SevenNet-l3i5 (machine-learned potential) gives Ta2HgO6 (space group P4_2/mnm) (+1.5% biaxial strain in the (001) plane) a mean atomic volume of 13.4 Å³/atom.

PET-OMat-S (machine-learned potential) gives Zn2PdY3 (space group P4/mmm) (+2.4% uniaxial strain along [001]) a mean atomic volume of 22.7 Å³/atom.

PET-OMat-S (machine-learned potential) predicts that In3Au3Co3Cu (space group P3m1) has a mean atomic volume of 17.4 Å³/atom.

PET-OMat-S (machine-learned potential) gives CoSn (space group P21/c) a mean atomic volume of 15.9 Å³/atom.

WC predicts that InRbS2 (space group R-3m) has a mean atomic volume of 25.1 Å³/atom. Measurements on InRbS2 (C2/c) find a volume of 29.33 Å³/atom (diffraction).

SevenNet-l3i5 (machine-learned potential) predicts that YTeF (space group P4/nmm) has a mean atomic volume of 21.5 Å³/atom.

r²SCAN+D3(BJ) gives C14H8CuN6O2 (space group P-1) (at 3 GPa) a mean atomic volume of 9.0 Å³/atom. Measurements on C14H8CuN6O2 (P-1) at ambient pressure find a volume of 10.46 Å³/atom (100 K, diffraction).

rev-vdW-DF2 predicts that PtHf3Se8 (space group P1) (P1 order) has a mean atomic volume of 24.1 Å³/atom.

rev-vdW-DF2 predicts that 1T-NbSe2 (space group P-3m1) has a mean atomic volume of 21.5 Å³/atom. In experiments on NbSe2 (P-6m2), the volume is 21.56 Å³/atom (diffraction).

DFT (PBEsol) predicts that YLuBi2 (space group P4/mmm) has a mean atomic volume of 29.6 Å³/atom.

HSE06 hybrid DFT gives ZnAg4Sc5 (space group P4/mmm) a mean atomic volume of 20.0 Å³/atom.

DFT-LDA predicts that 1T-hafnium diselenide (+1.5% uniaxial strain along [0001]) has a mean atomic volume of 23.5 Å³/atom.

SevenNet-0 (machine-learned potential) predicts that Sn3U (space group P4/mmm) has a mean atomic volume of 24.9 Å³/atom. Experimentally, Sn3U (Pm-3m) has a volume of 24.49 Å³/atom (diffraction).

r2SCAN meta-GGA gives Al5In2P5N2 (space group R3m) a mean atomic volume of 18.8 Å³/atom.

DFT (PBEsol) gives Zn2ZrSb (space group I-4m2) a mean atomic volume of 18.1 Å³/atom.

r2SCAN meta-GGA gives Ru8Ir (space group I4/mmm) a mean atomic volume of 13.6 Å³/atom.

DFT (PBEsol) predicts that Fr5BrClI3 (space group P1) (Cm order with 37% unlike pairs) has a mean atomic volume of 53.3 Å³/atom.

DFT (PBEsol) gives V3TaCs4N8 (space group P-4m2) a mean atomic volume of 18.7 Å³/atom.

PET-OMAD-S (machine-learned potential) gives V5Mo3 (space group P4/mmm) a mean atomic volume of 13.8 Å³/atom.

PET-OMat-S+D3(BJ) (machine-learned potential) gives C6H15N3O7 (space group P2_1) (at 3 GPa) a mean atomic volume of 7.6 Å³/atom. Measurements on C6H15N3O7 (P21) at ambient pressure find a volume of 8.63 Å³/atom (98 K, diffraction).

HSE06 hybrid DFT gives Cs2SeS2 (space group Cmc2_1) (-1% uniaxial strain along [001]) a mean atomic volume of 36.5 Å³/atom.

r2SCAN meta-GGA predicts that InAuSr (space group Pnma) (+2.25% biaxial strain in the (001) plane) has a mean atomic volume of 26.7 Å³/atom.

HSE06 hybrid DFT gives SnMg2SiAs4 (space group I-4) (-2% biaxial strain in the (100) plane) a mean atomic volume of 24.9 Å³/atom.

PET-MAD-S 1.6 (machine-learned potential) gives Bi2ZnZr6 (space group P-62m) a mean atomic volume of 22.9 Å³/atom.

r2SCAN meta-GGA gives coesite (silica) (space group C2/c) a mean atomic volume of 11.5 Å³/atom. As measured, it has a volume of 11.39 Å³/atom (diffraction).

vdW-DF-C09 gives SnBa (space group P6_3/mmc) a mean atomic volume of 41.6 Å³/atom. When SnBa (Cmcm) is measured, the volume is 38.53 Å³/atom (diffraction).

PET-OMat-S (machine-learned potential) predicts that Pd9Co2Mn (space group P4/mmm) has a mean atomic volume of 14.6 Å³/atom.

r2SCAN meta-GGA predicts that GaIn6As7 (space group R3) has a mean atomic volume of 27.6 Å³/atom.

DFT (PBEsol) predicts that Pt2La2O7 (space group Fd-3m) has a mean atomic volume of 13.1 Å³/atom.

SCAN0 gives Zn2STe (space group I-42d) a mean atomic volume of 23.4 Å³/atom.

BLYP+D3 predicts that barium stannate (space group R-3) (at 10 GPa) has a mean atomic volume of 15.6 Å³/atom. As measured, BaSnO3 (Pm-3m) at ambient pressure has a volume of 13.87 Å³/atom (diffraction).

HSE06 hybrid DFT gives HgPb2S2Cl2 (space group C2/m) a mean atomic volume of 31.7 Å³/atom.